Q: What does DFT-r2SCAN give for ScGa3N4 [Pm-3m]?
A: The E_f is -0.60 eV/atom.

Q: What does a learned potential, on a structure that the potential relaxed and DFT didn't give for Be4B [Pnma]?
A: The volume after relaxation with a machine-learning interatomic potential instead of DFT is 7.70 Å^3/atom, the energy of formation ΔEf from a machine-learned interatomic potential at the geometry optimized with that potential rather than DFT is 0.083 eV/atom and the MLIP energy above competing phases (MLIP-relaxed structure, no DFT relaxation) is 112 meV per atom.
When Be4B (P4/nmm) is measured, the volume is 8.00 Å³/atom (diffraction) and the formation enthalpy is -18.8 kcal/mol (298 K).